First-principles data

| crystal | symmetry | case | expt. | method | remark | magnetic moment per atom [μ_B/atom] |
|---|---|---|---|---|---|---|
| VGaO2F2 | C2/c, monoclinic | - | - | PBE+U | - | 0.3 |
| MnTe | Cmcm | -2% uniaxial strain along [010] | - | GGA-PBEsol | - | 0.0 |
| intermetallic CoCu2Ag | P2/m, monoclinic | - | - | revTPSS | - | 0.4 |
| intermetallic MnFe | Pm-3m, cubic | - | - | GGA-PBE | - | 1.6 |
| intermetallic Fe6CoPt5 | P4/mmm, tetragonal | on the lattice of Fe6CoNi5 | - | DFT-LDA | doubtful | 0.3 |
| cadmium cobalt oxide CdCoO3 | P4/mmm, tetragonal | at 4 GPa | - | GGA-PBEsol | - | 0.5 |
| magnesium iron fluoride MgFeF4 | Cmmm, orthorhombic | -2.25% uniaxial strain along [001] | - | PBE+U | - | 0.7 |
| cubic perovskite BaRuO3 | Pm-3m | - | saturation moment per atom = 0.16 μB (3C cubic perovskite) | DFT-LDA | - | 0.3 |
| intermetallic MnFe2Ni9 | P4/mmm, tetragonal | - | - | WC | - | 1.2 |
| intermetallic Fe5Co2 | Fmmm, orthorhombic | -1.2% biaxial strain in the (001) plane | - | GGA-PBE | - | 2.2 |
| vanadium iron iodide VFeI6 | - | atomically thin sheet | - | GGA-PBEsol | doubtful | 0.4 |
| Nb2WVO8 | Cmm2 | -4.5% biaxial strain in the (001) plane, other dimensions held | - | LAK | - | 0.2 |